Calculated properties

Crystal & Symmetry & Case & expt. & Method & Result \\
\hline
Ag3Pd & Pm-3m & - & - & GGA-PBEsol & D(E) averaged from about 0.4 eV below to about 0.4 eV above E$_{F}$ 0.291 states/eV per atom; Hill-averaged shear modulus G$_{H}$ 39.90 GPa; Hill-averaged Young's modulus 109.1 GPa; max. Γ phonon freq. (computed cell) 191.3 cm-1; enthalpy of mixing ΔH$_{mix}$ with respect to pure Fm$\bar{3}$m silver and Fm$\bar{3}$m palladium -50.88 meV/atom; Voigt-Reuss-Hill Poisson ratio ν$_{VRH}$ 0.367 \\
Ta$_{2}$Co & I4/mcm & constrained to the Ta$_{2}$Si lattice & - & GGA-PBEsol & D(E) averaged from about 0.2 eV below to about 0.2 eV above E$_{F}$ 0.907 states/eV per atom \\
BeZn$_{2}$S$_{2}$Se & P3m1 & (0001) in-plane biaxial strain of +3%, no out-of-plane cell relaxation & - & PBEsol+U & energy difference ΔE with respect to the unstrained lattice 15.68 meV/atom; average in-plane stress (tensile positive) 4.616 GPa \\
rock-salt KBr & Fm-3m & - & volume 35.94 Å³/atom (diffraction) & PET-OMAD-S (machine-learned potential) & volume 35 Å³ per atom \\